First-principles data

When Cr<sub>3</sub>O<sub>5</sub> (space group P-1, triclinic) is calculated with HSE06, on the structure from r2SCAN+U, of the electrons alone, at long wavelengths, the HSE06 refractive index is 2.323 and the HSE06 birefringence is 0.070.
We ran HSE06, on the structure from r2SCAN+U, of the electrons alone, at long wavelengths on vanadium dioxide fluoride (space group Cmm2, orthorhombic) and found that its HSE06 refractive index is 1.935 and its HSE06 birefringence is 0.735.
When Au<sub>3</sub>GdO<sub>6</sub> (space group P-3, trigonal) is calculated with HSE06, on the structure from PBE0, of the electrons alone, at long wavelengths, the HSE06 refractive index is 2.337 and the HSE06 birefringence is 0.531.
When disodium disilicate (space group P2<sub>1</sub>, monoclinic) is calculated with HSE06, on the structure from r2SCAN, of the electrons alone, at long wavelengths, the HSE06 refractive index is 1.500 and the HSE06 birefringence is 0.014. In experiments on Na2Si2O5 (amorphous), the refractive index is 1.51 (at 546.1 nm).
When Mn<sub>2</sub>O<sub>6</sub>Pt (space group Pbcn, orthorhombic) is calculated with HSE06, on the structure from r2SCAN+U, of the electrons alone, at long wavelengths, the HSE06 refractive index is 2.940 and the HSE06 birefringence is 0.176.
We ran HSE06, on the structure from r2SCANh, of the electrons alone, at long wavelengths on Ga2Se5 (space group I4/m) and found that its HSE06 refractive index is 2.973 and its HSE06 birefringence is 0.577.
We ran HSE06, on the structure from r2SCANh, of the electrons alone, at long wavelengths on Ti4Ta2O13 (space group C2/c) and found that its HSE06 refractive index is 2.339 and its HSE06 birefringence is 0.109.
When CuMoO<sub>6</sub>Ta (space group P2<sub>1</sub>, monoclinic) is calculated with HSE06, on the structure from r2SCAN, of the electrons alone, at long wavelengths, the HSE06 refractive index is 2.572 and the HSE06 birefringence is 0.397.
We ran HSE06, on the structure from r2SCAN+U, of the electrons alone, at long wavelengths on Nb6V3O11 (space group P-3m1) and found that its HSE06 refractive index is 2.885 and its HSE06 birefringence is 0.009.
When BrF<sub>2</sub>Sb (space group Pca2<sub>1</sub>, orthorhombic) is calculated with HSE06, on the structure from r2SCAN+D4, of the electrons alone, at long wavelengths, the HSE06 refractive index is 1.798 and the HSE06 birefringence is 0.342.
We ran HSE06, on the structure from r2SCAN+U, of the electrons alone, at long wavelengths on HfLi<sub>2</sub>MoO<sub>6</sub> (space group R3, rhombohedral) and found that its HSE06 refractive index is 2.171 and its HSE06 birefringence is 0.003.
When K<sub>2</sub>O<sub>13</sub>TeV<sub>4</sub> (space group P1, triclinic) is calculated with HSE06, on the structure from HSEsol, of the electrons alone, at long wavelengths, the HSE06 refractive index is 1.762 and the HSE06 birefringence is 0.393.
We ran HSE06, on the structure from r2SCAN, of the electrons alone, at long wavelengths on BiIn<sub>2</sub>S<sub>4</sub> (space group P4/nnc, tetragonal) and found that its HSE06 refractive index is 2.455 and its HSE06 birefringence is 0.003.
When Al<sub>3</sub>BBe<sub>2</sub>S<sub>8</sub> (space group P-4, tetragonal) is calculated with HSE06, on the structure from r2SCAN, of the electrons alone, at long wavelengths, the HSE06 refractive index is 2.192 and the HSE06 birefringence is 0.011.
When vanadium(II) oxide (space group Pmmn, orthorhombic) is calculated with HSE06, on the structure from r2SCAN+U, of the electrons alone, at long wavelengths, the HSE06 refractive index is 2.348 and the HSE06 birefringence is 0.112.
We ran HSE06, on the structure from r2SCANh, of the electrons alone, at long wavelengths on T2-MgAl2C2 (space group P-3m1) and found that its HSE06 refractive index is 2.667 and its HSE06 birefringence is 0.173.
When scandium oxide bromide (space group Pnma, orthorhombic) is calculated with HSE06, on the structure from r2SCAN+rVV10, of the electrons alone, at long wavelengths, the HSE06 refractive index is 1.859 and the HSE06 birefringence is 0.222.
We ran HSE06, on the structure from r2SCANh, of the electrons alone, at long wavelengths on Al<sub>7</sub>P<sub>8</sub>Sc (space group P-4m2, tetragonal) and found that its HSE06 refractive index is 2.707 and its HSE06 birefringence is 0.029.
We ran HSE06, on the structure from r2SCAN, of the electrons alone, at long wavelengths on lithium metaaluminate (space group I4<sub>1</sub>/amd, tetragonal) and found that its HSE06 refractive index is 1.728 and its HSE06 birefringence is 0.008. As measured, LiAlO2 (phase not stated) has a refractive index of 1.606 (at 589 nm, along c).
We ran HSE06, on the structure from r2SCAN, of the electrons alone, at long wavelengths on Mo<sub>2</sub>O<sub>8</sub>Sn (space group P2<sub>1</sub>3, cubic) and found that its HSE06 refractive index is 1.765 and its HSE06 birefringence is 0.000.
When LiMo<sub>2</sub>NaO<sub>12</sub>V<sub>2</sub> (space group P1, triclinic) is calculated with HSE06, on the structure from r2SCAN+rVV10, of the electrons alone, at long wavelengths, the HSE06 refractive index is 2.217 and the HSE06 birefringence is 0.447.
When CrNbO4 (space group P-421m) is calculated with HSE06, on the structure from r2SCAN+U, of the electrons alone, at long wavelengths, the HSE06 refractive index is 2.317 and the HSE06 birefringence is 0.130.
When rock-salt lead monotelluride (space group Fm-3m, cubic) is calculated with HSE06, on the structure from r2SCAN+rVV10, of the electrons alone, at long wavelengths, the HSE06 refractive index is 4.686 and the HSE06 birefringence is 0.000. Experimentally, it has a refractive index of 5.7 (infrared).
We ran HSE06, on the structure from r2SCAN, of the electrons alone, at long wavelengths on KTlRe2O8 (space group I-4) and found that its HSE06 refractive index is 1.736 and its HSE06 birefringence is 0.002.
When pyrochlore yttrium dititanate (space group Fd-3m, cubic) is calculated with HSE06, on the structure from HSEsol, of the electrons alone, at long wavelengths, the HSE06 refractive index is 2.202 and the HSE06 birefringence is 0.000. As measured, it has a refractive index of 2.34 (quoted bulk value).
We ran HSE06, on the structure from r2SCAN+U, of the electrons alone, at long wavelengths on monoclinic copper monoxide and found that its HSE06 refractive index is 2.283 and its HSE06 birefringence is 0.235. Measurements on it find a refractive index of 2.63 (tenorite, at 589 nm) and a size of the birefringence of 0.54 (tenorite, single crystal).
We ran HSE06, on the structure from r2SCAN+rVV10, of the electrons alone, at long wavelengths on diantimony pentasulfide (space group Ama2, orthorhombic) and found that its HSE06 refractive index is 2.513 and its HSE06 birefringence is 0.332.